Formula & Space group & System & Functional & Result & observed \\
\hline
Re3B & Cmcm & +1% uniaxial strain along [010] & PET-OMat-S (machine-learned potential) & average volume per atom 12.6 Å^3/atom & unstrained Re3B (Cmcm): volume = 12.21 Å³/atom (diffraction) \\
alpha-Li₃N & - & +0.5% biaxial strain in the (0001) plane & PET-OMAD-S+D3(BJ) (machine-learned potential) & strain energy 0.230 meV per atom; average in-plane normal stress (+ tensile, − compressive) 0.706 GPa & - \\